Ag-In compound AgIn (No. 156) | r²SCAN | atomic volume: 21.1 Å^3/atom
Ga3 P1 Sb2 (No. 156) | PBEsol+D3(BJ) (remark: doubtful: it includes the strain energy of another functional's geometry) | enthalpy of formation: -0.10 eV per atom
magnesium manganese fluoride MgMnF₄ (No. 123) | r2SCAN+rVV10 (remark: doubtful: it includes the strain energy of another functional's geometry) | enthalpy of formation: -3.29 eV per atom
Ba2ZrTiO6 (P4/mmm), +3% biaxial strain in the (001) plane, other dimensions held | PBEsol (remark: doubtful) | electron effective mass m*: 0.72 m₀
tin antimonide SnSb₇ (No. 160), uniaxial strain ∥ [112̄0]: +1% | PBE | cell length c: 11.59 Å | density ρ: 6.365 g/cm³ | mean nearest-neighbor separation: 2.938 Å | shortest Sb nearest-neighbour distance: 2.922 Å | distance from Sb to its farthest first-shell neighbor: 3.451 Å | average lateral strain: -0.436 %
lithium iron rhodium fluoride LiFeRhF₆ (No. 102) | PBE+U | atomic volume: 12.0 Å^3/atom
cubic perovskite BaGeO3 (Pm-3m), at 2 GPa | HSE06 | theoretical min. direct gap: 0.663 eV
gold nickel oxide AuNiO₂ (No. 115), uniaxial strain ∥ [110]: +2.4% | PBEsol | average lateral strain: -0.980 %
BaLa2FeO6 (R-3) | PBEsol | magnetization M: 0.20 μ_B/atom
baddeleyite-type titanium dioxide | PBEsol (remark: without LO-TO splitting) | ω_max(Γ): 779 cm⁻¹ [observed: TiO2 (rutile, P42/mnm): highest zone-centre phonon = 826 cm⁻¹ (Raman-active B2g mode)]
Ti-W compound TiW (No. 11), (001) biaxial strain, ε∥ = +1.5%, ε⊥ = 0 | PBEsol (remark: without LO-TO splitting) | ω_max(Γ): 254 cm⁻¹
calcium titanate (No. 38) | AM05 | ΔE relative to P4mm: 2.05 meV per atom
zinc-blende Si₀.₅Ge₀.₅ | r²SCAN | theoretical min. direct gap: 2.130 eV
ordered Hf₀.₂₅Zr₀.₇₅O₂ (No. 121), 3 GPa | r²SCAN | min. optical phonon freq. at Γ (imag. as negative): 86.86 cm⁻¹
copper cadmium phosphide Cu₂Cd₃P₁₀ (No. 160) | PBEsol | mh* (harmonic average over directions): 0.312 m₀
bismuth aluminum oxide BiAl₃O₆ (No. 6) | mBJ | electron effective mass m*: 0.87 m₀
sodium lanthanum zirconium oxide NaLaZr₂O₆ (No. 38) | r²SCAN | cell parameter a: 8.310 Å | cell parameter along the b axis: 5.778 Å | cell length c: 5.856 Å | density ρ: 5.200 g/cm³ | mean nearest-neighbor separation: 2.134 Å | closest interatomic contact involving zirconium: 2.035 Å
cubic cesium lead bromide | PBEsol | GH: 8.63 GPa | Young's modulus (Voigt–Reuss–Hill average): 22.83 GPa | single-crystal elastic constant C11: 51.79 GPa | single-crystal elastic constant C12: 6.41 GPa | single-crystal elastic constant C44: 3.90 GPa [observed: C44 = 2.45 GPa (at 420 K, by inelastic neutron scattering, on a single crystal); CsPbBr3 (Pnma): Young's modulus = 15.8 GPa]
iron selenide (No. 67), 4 GPa | rev-vdW-DF2 | electronic DOS in a window of about ±0.4 eV centered on the Fermi energy: 0.677 states/eV per atom | highest spin moment of any atom: 1.207 μ_B
alpha-GeTe (R3m), -1.5% biaxial strain in the (0001) plane | MACE-MPA-0 (machine-learned potential) | energy relative to the unstrained structure: 2.670 meV per atom | avg. in-plane stress (+ = tension): -0.982 GPa
massicot (lead(II) oxide) | rev-vdW-DF2 | cell parameter a: 5.941 Å | cell parameter along the b axis: 5.527 Å | cell length c: 4.786 Å | density ρ: 9.434 g/cm³ | mean nearest-neighbor separation: 2.258 Å [observed: a = 5.876 Å (diffraction, on the paper's own axes), density = 9520 kg/m³ (massicot, β)]
ordered W₀.₃₇₅Mo₀.₆₂₅N (No. 6) | r2SCAN+SOC | electronic DOS in a window of about ±0.4 eV centered on the Fermi energy: 0.355 states/eV per atom
potassium lutetium hafnium oxide KLuHf₂O₆ (No. 38), 15 GPa | rSCAN | mh* (harmonic average over directions): 1.551 m₀
Ir-Ni-Cu compound IrNi₂Cu (No. 139) | SCAN | electronic DOS in a window of about ±0.4 eV centered on the Fermi energy: 1.059 states/eV per atom | spin polarization P close to the Fermi level: -15.98 % | highest spin moment of any atom: 0.787 μ_B